How well do first-principles methods describe K3NaW2O8 (C2/c)?

Volume: calculated: r2SCAN+rVV10 16.52 Å³/atom; HSE06 17.79 Å³/atom; r2SCAN 17.04 Å³/atom | experiment: 17.39 Å³/atom (293 K, diffraction)